Simulation summary

GGA-PBEsol run on MgSiO3 [R3c] finished: K0 = 231 GPa; vs experiment: MgSiO3 (ilmenite): bulk modulus 212 GPa (isothermal)
GGA-PBEsol run on rock-salt MgS [Fm-3m] finished: cell volume per atom = 17.7 Å3/atom; vs experiment: volume 17.61 Å³/atom (diffraction)